DFT results

1. Ba2O6SnTi (Pmm2, #25), +0.75% equibiaxial strain in (001): MACE-MPA-0 (machine-learned potential) energy relative to the unstrained cell 1.335 meV/atom, mean in-plane stress, positive in tension 2.009 GPa
2. ilmenite-type MnGeO3 (R-3): LAK largest spin moment on one atom 4.522 μB; vs expt.: ordered moment = 4.6 μB (for Mn, 4.2 K, time-of-flight neutron powder diffraction)
3. Al2PSb (P-4m2), +2.4% uniaxial strain along [100], other dimensions held: PBE lowest optical phonon at the zone centre (negative if imaginary) 101.7 cm⁻¹
4. P3Sn (R-3m, #166), under 8 GPa: PBEsol density of states within about 0.2 eV of the Fermi level 0.183 states/eV per atom
5. InGa3N4 (Amm2): PET-OMat-S (machine-learned potential) volume 12.8 Å³/atom
6. AlGa2O6Sc (R3, #146): MACE-MPA-0 (machine-learned potential) bulk modulus 191 GPa
7. Au3Cu (Pm-3m), +2% uniaxial strain along [001]: PET-OMAD-S (machine-learned potential) (remark: without LO-TO splitting) top optical phonon 164 cm-1
8. BSc3Tl (Pm-3m, #221), under 6 GPa: LDA density of states within about 0.2 eV of the Fermi level 1.020 states/eV per atom
9. Cd2Mg2O7Zn3 (R3m, #160): BLYP+D3 (remark: doubtful: the gap is so narrow that the bands may be inverted) hole mass (harmonic mean over directions) 0.622 m_e
10. AuS2Sb (C2/m, #12), under 2 GPa: PBE longest distance from S to its first shell of neighbours 2.784 Å, change in volume -4.119 %
11. HfO6PbSr2 (Fm-3m, #225), under 1.5 GPa: PBEsol volume 14.2 Å³/atom
12. Mo4SeTe7 (P3m1, #156): HSE06@PBE theoretical smallest direct gap 1.109 eV